1. Zr3MoN4 in P-6m2, (11-20) surface, 7.8 Å film: MACE-MPA-0 (machine-learned potential) specific surface energy 1.79 J/m^2
2. Mo2Se3Te in Cm, No. 8: PBE hole eff. mass (directional harmonic avg.) 1.052 m_e
3. Ti2CrN3 in Immm, No. 71, (001) face, d_slab = 13.2 Å: PBEsol electronic density of states near the Fermi level (within about 0.2 eV) 0.392 states/eV per atom, spin polarization near the Fermi level -4.56 %, maximum atom-resolved spin moment 2.119 μB
4. Pd2SiGe in Pmc21, No. 26: PET-OMAD-S (machine-learned potential) volume 15.2 A^3/atom
5. Al2NP in R3m, No. 160, P-site Si, 1 in every 7 substituted: PBE+D3 (remark: doubtful: it includes the strain energy of another functional's geometry) ΔE_sub 2.23 eV
6. SnPtS4 in P2/m, No. 10: PBE+D3(BJ) electron effective mass m* 0.49 m_e
7. Hf4C3N in R-3m, neutral N-on-C antisite (site 1 of 2), 32-atom cell: PBE electronic density of states near the Fermi level (within about 0.4 eV) 0.179 states/eV per atom
8. Sn4SSe2Te in Pm, No. 6, sheet, 1-layer slab: HSE06@PBE conduction band minimum below the vacuum level 3.26 eV
9. zirconium germanate (ZrGeO4) in Cmmm, No. 65: rigid-ion Morse (force field) volume 11.1 A^3/atom; vs lab value: ZrGeO4 (I41/a): volume 10.41 Å³/atom (diffraction)
10. SnPt3S4Se4 in P2/m, No. 10: rVV10 lattice parameter a 6.476 angstrom, b-axis length 3.740 angstrom, c lattice constant 10.72 angstrom
11. InAlN2 in R3m, No. 160, (11-20) face, d_slab = 6.6 Å: LAK conduction band minimum below the vacuum level 4.06 eV
12. Nb2CrB2 in P4/mbm, No. 127, neutral Nb vacancy defect, cell size N_atoms = 30: PBE mean outward NN displacement Δr around the defect -0.011 angstrom, largest atomic shift in the host crystal 0.047 angstrom
13. CuAu-type LiBi, (110) face, d_slab = 11.8 Å: PBEsol (remark: doubtful) workfunction 4.00 eV
14. Al3InSb4 in P-43m, No. 215, Sb-site Sn, 1 in every 16 substituted: revPBE (remark: doubtful: it includes the strain energy of another functional's geometry) ΔE_sub 1.05 eV
15. sodium yttrium sulfide (NaYS2) in R-3m, No. 166, (11-20) face, d_slab = 4.0 Å: PBE computed bandgap 3.12 eV; vs lab value: NaYS2 (R-3m): band gap 4.01 eV (doped, band edge in photoluminescence excitation)
16. PbSn4Se5 in I4/mmm, No. 139: SevenNet-l3i5 (machine-learned potential) (remark: without LO-TO splitting) highest Γ-point phonon frequency 133 cm-1